compound	space group	case	functional	remark	result	observed
Sn<sub>3</sub>SeTe<sub>5</sub>	P3m1	-	rev-vdW-DF2	-	mass density 6.567 g/cc; average nearest-neighbour interatomic distance 3.018 Å; unit cell dimension a 4.297 Å; cell parameter along the c axis 16.97 Å; mean distance d<sub>avg</sub> of the 6 nearest atoms from the Sn site 3.029 Å	-
K<sub>2</sub>Li<sub>2</sub>TiSe<sub>4</sub>	C222	-	hybrid DFT (HSE06)	-	mass density 3.058 g/cc; average nearest-neighbour interatomic distance 2.667 Å; unit cell dimension a 6.105 Å; b 13.32 Å; cell parameter along the c axis 6.086 Å; mean distance d<sub>avg</sub> of the 4 nearest atoms from the Li site 2.558 Å	-
YCuP<sub>2</sub>Te<sub>6</sub>	P-31c	-	r2SCAN+D3(BJ)	-	mass density 5.370 g/cc; average nearest-neighbour interatomic distance 2.516 Å; unit cell dimension a 7.008 Å; cell parameter along the c axis 14.25 Å; average distance from the Te site to its first coordination shell 2.449 Å	-
TmCsTe2	R-3m	-	DFT-PBEsol	-	mass density 6.107 g/cc; average nearest-neighbour interatomic distance 3.237 Å; unit cell dimension a 4.472 Å; cell parameter along the c axis 26.24 Å; mean distance d<sub>avg</sub> of the 6 nearest atoms from the Cs site 3.750 Å	-
chalcopyrite LiInSe2	I-42d	-	hybrid DFT (HSE06)	-	mass density 4.417 g/cc; average nearest-neighbour interatomic distance 2.566 Å; unit cell dimension a 5.990 Å; cell parameter along the c axis 11.72 Å; mean distance d<sub>avg</sub> of the 4 nearest atoms from the In site 2.594 Å	a = 5.807, c = 11.81 Å (powder); LiInSe2 (orthorhombic, Pna21): density = 4.47 g/cm³
SrAuBi	P63/mmc	-	DFT (r2SCAN)	-	mass density 9.102 g/cc; average nearest-neighbour interatomic distance 3.056 Å; unit cell dimension a 4.851 Å; cell parameter along the c axis 8.836 Å; mean distance d<sub>avg</sub> of the 12 nearest atoms from the Sr site 3.567 Å	a = 4.792, c = 8.674 Å (295 K, X-ray diffraction)
NiPt<sub>3</sub>Si<sub>8</sub>	Pm-3m	+1.2% (110) biaxial strain	DFT (r2SCAN)	-	mass density 7.815 g/cc; average nearest-neighbour interatomic distance 2.408 Å; d<sub>min</sub>(Ni–first shell) 2.381 Å; distance from Ni to its farthest first-shell neighbor 2.382 Å; ε<sub>⊥</sub> (normal to the (110) plane) -1.600 %	-
TiPt<sub>9</sub>Cu<sub>2</sub>	I4/mmm	I4/mmm ordering, 56% unlike pairs	DFT (r2SCAN)	-	mass density 18.22 g/cc; average nearest-neighbour interatomic distance 2.730 Å; unit cell dimension a 5.506 Å; cell parameter along the c axis 23.22 Å	-
Ca<sub>2</sub>FeTaO<sub>6</sub>	P4/mmm	-	DFT (r2SCAN)	-	mass density 5.605 g/cc; average nearest-neighbour interatomic distance 2.078 Å; unit cell dimension a 3.916 Å; cell parameter along the c axis 7.980 Å; mean distance d<sub>avg</sub> of the 12 nearest atoms from the Ca site 2.802 Å	-
Hf3Br2Cl4	P3m1	-	HSE06+D3	-	mass density 6.894 g/cc; average nearest-neighbour interatomic distance 2.607 Å; unit cell dimension a 3.355 Å; mean distance d<sub>avg</sub> of the 6 nearest atoms from the Hf site 2.607 Å	-
TaPtNi<sub>2</sub>Al<sub>4</sub>	R3m	-	DFT (r2SCAN)	-	mass density 8.711 g/cc; average nearest-neighbour interatomic distance 2.469 Å; unit cell dimension a 4.122 Å; cell parameter along the c axis 23.36 Å; mean distance d<sub>avg</sub> of the 14 nearest atoms from the Ta site 2.892 Å	-
RbVBr6	F-43m	+3% uniaxial strain along [001]	hybrid DFT (HSE06)	-	mass density 3.428 g/cc; average nearest-neighbour interatomic distance 2.580 Å; d<sub>min</sub>(V–first shell) 2.415 Å; distance from V to its farthest first-shell neighbor 2.428 Å	-
Nb6AlIn	Pm-3	-	DFT (r2SCAN)	-	mass density 8.060 g/cc; average nearest-neighbour interatomic distance 2.626 Å; unit cell dimension a 5.242 Å; mean distance d<sub>avg</sub> of the 12 nearest atoms from the In site 2.952 Å	-
HfVN<sub>2</sub>	Pmmn	-	DFT (r2SCAN)	not the ground state; doubtful	mass density 10.41 g/cc; average nearest-neighbour interatomic distance 2.110 Å; unit cell dimension a 3.089 Å; b 4.349 Å; cell parameter along the c axis 6.112 Å; mean distance d<sub>avg</sub> of the 6 nearest atoms from the V site 2.160 Å	-
ordered Zr<sub>0.75</sub>Ti<sub>0.25</sub>Se<sub>2</sub>	Imm2	-	hybrid DFT (HSE06)	-	mass density 5.170 g/cc; average nearest-neighbour interatomic distance 2.568 Å; unit cell dimension a 9.004 Å; b 9.017 Å; cell parameter along the c axis 15.09 Å	-
SrNi2Ga2	I4/mmm	-	DFT (r2SCAN)	-	mass density 6.299 g/cc; average nearest-neighbour interatomic distance 2.551 Å; unit cell dimension a 4.157 Å; cell parameter along the c axis 10.51 Å; mean distance d<sub>avg</sub> of the 4 nearest atoms from the Ga site 2.363 Å	-